TaPd₂ (Immm) by mBEEF (remark: doubtful: it includes the strain energy of another functional's geometry) → formation energy from the elements -0.50 eV per atom
L12 Mn₃Sb, (111) surface, 8.7 Å film by LDA (remark: doubtful: it includes the strain energy of another functional's geometry) → surface energy σ 0.99 J/m2
InAl3P2Sb2 (P3m1), (11-20) surface, 10.4 Å film by LDA → IP 5.16 eV
L12 TiPd₃ by r2SCAN → cell volume per atom 14.8 Å^3/atom [experimental value: volume = 13.94 Å³/atom (diffraction)]
Nb3Mo3PtAl (R3), neutral Mo-on-Nb antisite, 32-atom cell, from the pure elements by HSE06 (remark: doubtful: it includes the strain energy of another functional's geometry) → E_f 0.39 eV
WMn₂Ga (Fm3̄m) by LDA → N(E) within ~0.2 eV of EF 0.907 states/eV per atom, ⟨vF⟩ 2.109 10⁵ m/s, spin polarization near EF -44.21 %, largest single-site spin moment (m_max) 0.455 Bohr magnetons
Pd₃CuIn₂ (P4/mmm), (110) surface, 4.6 Å film by PBEsol (remark: doubtful) → vacuum work function 4.61 eV
Sc₄Cu₂ZnAl (R3̄m), neutral vacant copper site (Vac_Cu), 32-atom cell by HSE12 → N(E) within ~0.4 eV of EF 0.469 states/eV per atom